How well do first-principles methods describe Yb5Pb3 (P63/mcm)?

### Formation energy
| source | value | notes |
|---|---|---|
| r2SCAN meta-GGA | -0.652 eV/atom | calculated |
| lab | -462 kJ/mol, or -0.598 eV/atom | formation enthalpy, 298 K, Knudsen effusion mass spectrometry |

### Volume
| source | value | notes |
|---|---|---|
| r2SCAN meta-GGA | 31.2 Å³/atom | calculated |
| lab | 32.61 Å³/atom | diffraction |